## As$_2$TeSe$_2$ [C2/m, no. 12]
HSE06 results
computed E$_g$: 1.00 eV
measured: As2TeSe2 (amorphous): optical gap = 1.0 eV (298 K, photon energy where absorption coefficient is about 8 cm-1, optical transmission)

## Ba$_3$SrZr$_4$O$_{12}$ [P4$_2$/nmc, no. 137]
HSE06 results
computed E$_g$: 4.87 eV

## TiRuSi$_2$Se$_6$ [R3, no. 146]
HSE06 results
computed E$_g$: 1.37 eV

## Cu2WO4 [R-3]
r2SCAN results
computed E$_g$: 1.53 eV
measured: Cu2WO4 (P1): band gap = 1.97 eV (powder, diffuse reflectance)

## Rb$_6$In$_{23}$Sb$_{17}$ [P3, no. 143]
HSE06 results
computed E$_g$: 0.22 eV

## Y$_4$O$_4$S$_3$ [Amm2, no. 38]
HSE06 results
computed E$_g$: 3.09 eV

## MoO3 [Pbcn]
HSE06 results
computed E$_g$: 2.69 eV
measured: MoO3 (Pnma): optical gap = 3.05 eV

## ZnSnP2O7 [P-1]
HSE06 results
computed E$_g$: 4.97 eV

## ordered Mg$_{0.125}$Zn$_{0.875}$Se [F$\bar{4}$3m, no. 216]
r2SCANh results
computed E$_g$: 2.56 eV

## Cu$_4$TiSe$_4$ [P$\bar{4}$3m, no. 215]
HSE06 results
computed E$_g$: 2.17 eV
measured: smallest direct gap = 1.35 eV (cubic, Cu-disordered, powder, UV-Vis spectrophotometry)

## Al$_4$Si$_3$N$_8$ [P3m1, no. 156]
HSE06 results
computed E$_g$: 3.74 eV

## Sr$_{15}$LaBi$_{12}$Br$_4$ [C222$_1$, no. 20]
r2SCAN+rVV10 results
computed E$_g$: 0.19 eV